WMo3Se3Te5 in P3m1, shear strain of +1.12% between the [1-100] and [0001] directions
functional: rev-vdW-DF2
remark: doubtful
mh* (harmonic average over directions): 2.602 m_0

RbCdCl3 in P63mc
functional: HSE06@PBE
calculated band gap: 4.82 eV

WMoO4 in P-6m2, (0001) plane strained biaxially by -3%
functional: HSE06@PBE
calculated direct band gap: 2.278 eV

ZrTiO4 in Cmmm
functional: DFT-LDA
calculated direct band gap: 2.172 eV
experiment: ZrTiO4 (alloy, Pbcn): band gap 3.65 eV (diffuse reflectance at room temperature)